Simulation summary

According to r2SCAN+D4, a (100)-oriented surface of Cu2HfI6 (copper hafnium iodide) (P21/c) has a valence band maximum below the vacuum level of 5.73 eV.
At the an estimate of Ce³⁺'s light (PBEsol ΔSCF and a learned potential's force constants, scaled to measurement) level, BaCa4Si2N6 (C2/c) shows a predicted energy of the 5d–4f luminescence of Ce³⁺ of 1.28 eV.
According to DFT-PBEsol, LuMg2 (Cmcm) (compare: structure) has a volume calculated with the PBEsol functional of 24.08 A^3/atom, an energy of formation ΔEf (GGA-PBEsol) of -0.015 eV atom⁻¹ and a largest atomic magnetic moment calculated with the PBEsol functional of 0.00 μ_B.
At the hybrid DFT (HSE06) level, CsCu2NbSe2S2 (P-4) shows a theoretical minimum direct band gap of 2.71 eV.